compound; space group; case; experiment; functional; remark; result
Cs₂PdAuF₆; Fm-3m; -; -; DFT-LDA; -; calculated VBM–CBM gap 0.00 eV
MgCd; Pmma; -; -; GGA-PBEsol; -; calculated VBM–CBM gap 0.00 eV
antifluorite dipotassium selenide; Fm-3m; +1.5% biaxial strain in the (001) plane; -; PBEsol+SOC; doubtful; hole effective mass (harmonic mean over directions) 2.796 m_e
Cr2Te3; P-31c; +1% biaxial strain in the (0001) plane; Cr2Te3 (P-31c): ordered moment 2.78 μB (for Cr, the largest of three Cr sites, by neutron scattering, on a single crystal); GGA-PBEsol; -; "spin polarization near the Fermi level 56.65 %; max. atomic spin moment ms 3.067 Bohr magnetons; strain energy Es 1.312 meV per atom; mean biaxial stress (tension positive) 0.900 GPa"
CaMg2As2; P-3m1; -; -; GGA-PBE; -; bulk modulus 50 GPa
GeSnO4; C2; -; -; GGA-PBEsol; -; formation energy per atom -1.47 eV per atom
Sr₂AlNbO₆ (strontium aluminum niobate); P4/mmm; -; -; GGA-PBEsol; doubtful; me* 0.40 m_e
fluorite-type strontium dichloride; -; -; volume 28.23 Å³/atom (diffraction); r²SCAN; doubtful: two programs disagree under PBEsol; V/N 28.5 Å^3/atom